rhombohedral potassium niobium oxide by LDA (remark: without LO-TO splitting) -> ω_max(Γ) 561 1/cm [measured: highest zone-centre phonon 600 cm⁻¹ (A1(TO) frequency)]
Mo3VTe8 (P-6m2, #187), +1.5% biaxial strain in the (0001) plane by rev-vdW-DF2 -> net spin moment 0.07 μ_B/atom
CaMg4Sc (F-43m, #216) by MACE-MPA-0 (machine-learned potential) -> formation energy per atom -0.01 eV atom⁻¹
MnCoTe2S2 (Pm, #6), +2.4% biaxial strain in the (001) plane by PBE (remark: doubtful) -> electronic density of states near the Fermi level (within about 0.2 eV) 0.659 states/eV per atom, spin polarisation in the vicinity of the Fermi level 17.55 %, highest spin moment of any atom 2.625 μB, elastic strain energy 8.498 meV atom⁻¹, average of the two in-plane principal stresses (tension taken as positive) 2.943 GPa
FeGa2Te4 (P-42m, #111), +3% biaxial strain in the (001) plane, other dimensions held by PBEsol (remark: not the ground state) -> electronic density of states near the Fermi level (within about 0.2 eV) 0.449 states/eV per atom, spin polarisation in the vicinity of the Fermi level -69.83 %, highest spin moment of any atom 3.077 μB, elastic strain energy 11.91 meV atom⁻¹, average of the two in-plane principal stresses (tension taken as positive) 2.115 GPa
AuGaAl2Sb4 (Cm, #8) by PET-MAD-S 1.6 (machine-learned potential) -> polycrystalline shear modulus in the Voigt-Reuss-Hill approximation 16.53 GPa, polycrystalline Young's modulus (Hill) 44.95 GPa, VRH Poisson's ratio 0.360, longitudinal acoustic velocity (polycrystalline average) 3.638 km/s, polycrystalline transverse sound velocity 1.701 km/s, Θ_D (elastic) 184.8 K
rock-salt titanium mononitride (Fm-3m, #225) by PBEsol -> incompressibility 301 GPa [measured: bulk modulus 318 GPa (rock-salt)]
EuNb6Sn4Ge (R-3m, #166) by PBE+U -> net spin moment 0.58 μ_B/atom
ordered NiSi0.25Ge0.75 (Pm, #6), -0.75% biaxial strain in the (010) plane by SevenNet-l3i5 (machine-learned potential) -> volume 13.2 A^3/atom
ordered Hg0.5Zn0.5Te (P3m1, #156), on the lattice of CdZnTe2 by MACE-MPA-0+D3(BJ) (machine-learned potential) -> lowest ω_opt(Γ) (< 0 if imaginary) 30.04 1/cm
HfPtSe4 (C2/m, #12), +1% biaxial strain in the (100) plane by vdW-DF-C09 -> elastic strain energy 1.390 meV atom⁻¹, average of the two in-plane principal stresses (tension taken as positive) 1.052 GPa
BaSr2Ru3O9 (P4/mmm, #123), +1% biaxial strain in the (100) plane, other dimensions held by PBEsol (remark: doubtful) -> net spin moment 0.33 μ_B/atom
B2 AuZn by PBE+D4 -> electronic density of states near the Fermi level (within about 0.2 eV) 0.235 states/eV per atom, average Fermi velocity 15.17 10⁵ m/s, polycrystalline shear modulus in the Voigt-Reuss-Hill approximation 24.52 GPa, polycrystalline Young's modulus (Hill) 69.42 GPa, elastic stiffness constant C11 144.3 GPa, elastic stiffness constant C12 133.2 GPa [measured: C11 147.4 GPa (single crystal, experiment), C12 133.9 GPa (single crystal, experiment)]
rock-salt scandium mononitride (Fm-3m, #225), -1% biaxial strain in the (001) plane by PET-OMat-S (machine-learned potential) -> volume 11.4 A^3/atom [measured: unstrained ScN (Fm-3m): volume 11.46 Å³/atom (diffraction)]
6H-ZnS (P63mc), started as P63mc (form 2) by PBE (remark: without LO-TO splitting) -> ω_max(Γ) 327 1/cm [measured: ZnS (F-43m): highest zone-centre phonon 277 cm⁻¹ (Raman scattering at room temperature)]
MgCr2O4 (magnesium chromite) (Cmc21, #36) by LDA -> net spin moment 0.00 μ_B/atom